Cs$_2$KMoF$_6$ (Fm$\bar{3}$m), Ba atom occupying a Cs lattice site, 1 in 6 by HSE06 (remark: doubtful: the cell's symmetry or starting geometry may have kept it from a lower structure) => calculated largest E$_g$ near the Fermi energy 2.484 eV, calculated energy of the lowest unoccupied state relative to the highest occupied state 0.000 eV
orthorhombic CaTiO3 (Pnma) by HSE06 => calculated largest E$_g$ near the Fermi energy 3.908 eV, calculated energy of the lowest unoccupied state relative to the highest occupied state 3.908 eV; vs lab value: band gap = 3.4 eV (ceramic, approximate)
sanmartinite (zinc tungsten oxide), Ag atom occupying a Zn lattice site, 1 in 4 by r2SCAN+D3(BJ) => calculated largest E$_g$ near the Fermi energy 1.830 eV, calculated energy of the lowest unoccupied state relative to the highest occupied state 0.087 eV
Si$_5$Ge$_4$Sn (Cm) by AK13 => calculated largest E$_g$ near the Fermi energy 1.105 eV, calculated energy of the lowest unoccupied state relative to the highest occupied state 1.105 eV
Bi$_3$Sb$_3$Se$_2$Te$_7$ (Cm), S atom occupying a Se lattice site (next to 1 Bi and 2 Sb), 1 in 6 by evGW0@PBEsol => calculated largest E$_g$ near the Fermi energy 0.701 eV, calculated energy of the lowest unoccupied state relative to the highest occupied state 0.701 eV
Ga$_3$AlP$_2$As$_2$ (Amm2) by HSEsol+SOC => calculated largest E$_g$ near the Fermi energy 1.698 eV, calculated energy of the lowest unoccupied state relative to the highest occupied state 1.698 eV
wurtzite boron monophosphide, Sn atom occupying a B lattice site, 4.17% Sn by PBEsol => calculated largest E$_g$ near the Fermi energy 0.667 eV, calculated energy of the lowest unoccupied state relative to the highest occupied state 0.000 eV; vs lab value: undoped BP (F-43m): band gap = 2.0 eV (300 K)
Pb8S3Se3Te2 (Pm) by HSE06 (remark: doubtful: the cell's symmetry or starting geometry may have kept it from a lower structure) => calculated largest E$_g$ near the Fermi energy 0.928 eV, calculated energy of the lowest unoccupied state relative to the highest occupied state 0.928 eV